K₂PdS₂ (Cmc2₁) by OFR2 => electron effective mass 0.80 mₑ
Mg₂O₆ScV (R3) by WC => electron effective mass 3.34 mₑ
Al₂RuTi (F4̄3m), +2.25% equibiaxial strain in (111), other strain components zero by PBEsol (remark: doubtful: the gap is so narrow that the bands may be inverted) => electron effective mass 0.37 mₑ
CuAu-ordered In₀.₅Ga₀.₅P (P4̄m2), -1.2% (001) biaxial strain by LDA => electron effective mass 0.07 mₑ; vs experiment: In0.5Ga0.5P (alloy, F-43m): electron mass = 0.092 m_e (film, optically detected cyclotron resonance)
ordered In₀.₅Ga₀.₃₇₅Al₀.₁₂₅P (P4̄m2) by r2SCAN => electron effective mass 0.13 mₑ
C₁₄H₈O₂ (P2₁/c) by r²SCAN+D3(BJ) (remark: doubtful) => electron effective mass 2.59 mₑ
ordered Ga₀.₈₇₅Al₀.₁₂₅S (P3m1), +2% equibiaxial strain in (0001), other strain components zero by mBJ => electron effective mass 0.81 mₑ
Al₄P₄SZn (R3m) by HSE06 => electron effective mass 0.35 mₑ
LiFeBr2I2 (C2), -0.75% biaxial strain in the (001) plane by HSE06 => electron effective mass 7.54 mₑ
Li2Lu2Pd2SnSi (R3m) by r2SCAN => electron effective mass 0.41 mₑ
Ba₂HfSSeTe₂ (Immm) by MS-PBEl => electron effective mass 0.27 mₑ
ZnTe (F-43m), +2.4% shear strain between [110] and [001] by HISS => electron effective mass 0.13 mₑ; vs experiment: unstrained ZnTe (F-43m): electron mass = 0.13 m_e